We ran PBE0 on AuCuInGaTe4 in I-4 and found that its cell volume per atom is 30 Å³/atom.
Experiment gives ZnTe (F-43m) a volume of 28.22 Å³/atom (diffraction). We ran r²SCAN on zinc telluride (ZnTe) in P4_2/mnm and found that its cell volume per atom is 30 Å³/atom.
When copper indium aluminum selenide (Cu2InAlSe4) in I-4 is calculated with r²SCAN, the cell volume per atom is 23 Å³/atom.
We ran PET-MAD-S 1.6 (machine-learned potential) on palladium iridium silicide (PdIr2Si2) in P-3m1 and found that its cell volume per atom is 14 Å³/atom.